Calculated properties

Mo6 Se8 V1 (P1) by r2SCAN → maximum atomic magnetic moment μ_max 1.98 μ_B, Js 0.00 T, magnitude of the spin polarisation P at the Fermi energy 0.00 %, min(E_non-FM) − EFM -5 meV per magnetic atom
chalcopyrite CuInS2 by r2SCAN+rVV10 → volume per atom 21 Å3/atom; vs expt.: volume = 21.20 Å³/atom (diffraction)